DFT results

At the r²SCAN level, In substituting for Si (6-fold site) in BaSi4O9 (P-6c2) (1 in 8) shows a unit cell dimension a of 6.670 Å, a cell parameter along the c axis of 9.759 Å, an average nearest-neighbor distance at the 6-coordinate dopant site of 2.129 Å and a volume change per atom of 9.116 %.
At the HSE06 level, ordered Na2AlScTe1.5Se2.5 (Cm) shows an electron band mass of 0.34 mₑ.
At the HSE06 level, a (1 0 0) slab of lithium niobium tungsten oxide (LiNbWO6) (P-421m) (slab thickness = 7.0 Å) shows an electron affinity of 4.6 eV.
According to N12, a neutral Ba vacancy defect in Ba-Al-Sn compound BaAl2Sn2 (P4/nmm) (30-atom supercell, referenced to the pure elements) (remark: doubtful: it includes the strain energy of another functional's geometry) has a formation energy of 3.0 eV.
At the mBEEF level, CaRu2CP (Cmcm) (remark: doubtful: it includes the strain energy of another functional's geometry) shows an enthalpy of formation of -0.5 eV per atom.
According to PBEsol+DMFT, palladium nickel selenide (Pd3NiSe4) (P42/m) has a maximum dynamically screened moment of a d shell in the paramagnetic state of 0.321 Bohr magnetons and a largest instantaneous d-shell moment m_inst of 1.020 Bohr magnetons.
At the AK13 level, ordered YAgTe0.25Se1.75 (P3m1) shows a computed VBM–CBM gap of 1.8 eV.
At the r²SCAN+D3(BJ)-ATM level, a Cd-for-Sc substitution (14-fold site) in Mg-Sc-Ag compound Mg4Sc3Ag (P4/mmm) (site fraction 1/12) shows a substitutional energy of -0.1 eV.
At the HSE06 level, neutral Au on the In site in ordered TiPdAuIn0.5Al0.5 (P-4m2) (supercell size: 32 atoms) shows a DOS within ~0.4 eV of EF of 0.463 states/eV per atom.
According to HSE06, a (10-10) slab of lithium thallium titanium chloride (LiTl2TiCl6) (P-3m1) (slab thickness = 11.9 Å) has a net spin moment of 0.1 Bohr magnetons per atom.
At the HSE06 level, a (0 1 0) slab of Hf-Zr-Ru compound Hf5ZrRu6 (Cmmm) (slab thickness = 20.5 Å) shows a DOS within ~0.2 eV of EF of 0.281 states/eV per atom.
At the r²SCAN+rVV10 level, the (11-20) surface of ScCu4P2 (R-3m) (7.8 Å film) shows a DOS within ~0.2 eV of EF of 0.210 states/eV per atom.
According to optPBE-vdW, a (11-20) slab of lithium cerium copper phosphide (LiCeCu2P2) (P-3m1) (slab thickness = 4.0 Å) has an IP of 3.4 eV.
At the r²SCAN level, an Ag-for-Au substitution in B11 AuTi (site fraction 1/16) shows a unit cell dimension a of 3.319 Å, a cell parameter along the c axis of 6.109 Å, an average nearest-neighbor distance at the 14-coordinate dopant site of 2.988 Å and a volume change per atom of -0.020 %.
At the PBEsol level, Ru2NiGeSi2 (P4/mmm) shows a bulk modulus of 233 GPa.
At the r²SCAN level, neutral Mo on the Mn site in Mo-Mn-Al compound MoMn2Al (Fm-3m) (supercell size: 32 atoms) (remark: doubtful) shows an average outward displacement of the defect's nearest neighbors of 0.014 Å and a greatest distance moved by any host atom of 0.033 Å.
At the r²SCAN+D3(BJ) level, a (1 0 0) slab of tantalum ruthenium rhodium germanide (TaRuRhGe) (I-4m2) (slab thickness = 6.0 Å) shows a specific surface energy of 2.9 J m⁻².
According to r²SCAN, Si5GeC2Sn2 (Cm) (remark: doubtful) has an electron band mass of 0.32 mₑ.
According to r²SCAN, the ordered PbS0.5Se0.5(1 0 0) surface (Pmn21) (slab thickness = 4.3 Å) has an IP of 5.0 eV.
At the r²SCAN level, neutral S on the Se site (site 3 of 3) in Zn5CdS3Se3 (Cm) (36-atom supercell, referenced to the pure elements) shows a formation energy of -0.2 eV.
According to SOGGA, the Mn-Ga-Sn compound Mn2Ga2Sn (P-3m1) has a net spin moment of 1.0 Bohr magnetons per atom.
According to r²SCAN, a S-for-C substitution in α-WC (site fraction 1/18) has a unit cell dimension a of 2.932 Å, a cell parameter along the c axis of 2.853 Å, an average nearest-neighbor distance at the 6-coordinate dopant site of 2.305 Å and a volume change per atom of 1.989 %.
At the r²SCAN level, a neutral S-on-P antisite in a sheet of CaPS3 (40-atom cell) (remark: doubtful) shows an electron affinity of 4.8 eV.
At the HSE06 level, a Re-for-Hf substitution in HfGeO4 (I41/a) (site fraction 1/10) (remark: doubtful: two programs disagree under PBEsol) shows a substitutional energy of 9.3 eV.
At the r²SCAN level, the SnPbSSe(0 1 0) surface (Cm) (slab thickness = 10.6 Å) shows an IP of 5.0 eV.
At the PBEsol level, MnGdSb2O8 (P2) shows a calculated density of 6.700 g/cm^3, a mean nearest-neighbor separation of 1.989 Å, a unit cell dimension a of 4.977 Å, a b-axis lattice constant of 5.612 Å, a cell parameter along the c axis of 5.217 Å and an interaxial angle β in the conventional cell of 96.85 degrees.
At the HLE16 level, Ga5Al3Se4S4 (P3m1) shows a computed largest energy gap near the Fermi level of 1.678 eV and a computed gap between the highest occupied and lowest unoccupied levels of 1.678 eV.
According to r²SCAN, an Y-for-Ag substitution in chalcopyrite InAgS2 (I-42d) (site fraction 1/8) has a unit cell dimension a of 5.942 Å, a cell parameter along the c axis of 11.55 Å, an average nearest-neighbor distance at the 4-coordinate dopant site of 2.625 Å and a volume change per atom of 3.536 %.
At the HISS level, Ag3Na9Sb4O16 (P2) (remark: doubtful: it includes the strain energy of another functional's geometry) shows an energy of mixing ΔE_mix (reference states: Ag3SbO4 and Na3SbO4, both in space group P4122) of 7.694 meV/atom.
According to PBEsol, Ti4PbCaBa2O12 (Fmm2) has a highest phonon frequency at q = 0 for the cell used in the calculation of 776.0 cm-1.
At the r²SCAN level, CdMg2CaTeSe3 (Immm) shows a directional harmonic mean hole mass ⟨1/mh*⟩⁻¹ of 0.508 mₑ.
At the EV93 level, the ordered InP0.6As0.4(1 0 0) surface (C2) (slab thickness = 18.8 Å) shows a computed minimum direct band gap of 1.089 eV. As measured, InP0.6As0.4 (alloy, F-43m) has a band gap of 0.93 eV (film, 4 K, photoluminescence).